DFT results

formula; symmetry; theory; remark; ω_max(Γ) [cm-1]; experiment
aluminum nitride (AlN); F-43m; r2SCAN meta-GGA; without LO-TO splitting; 664; AlN (F-43m): highest zone-centre phonon 646 cm⁻¹ (film, infrared spectroscopic ellipsometry)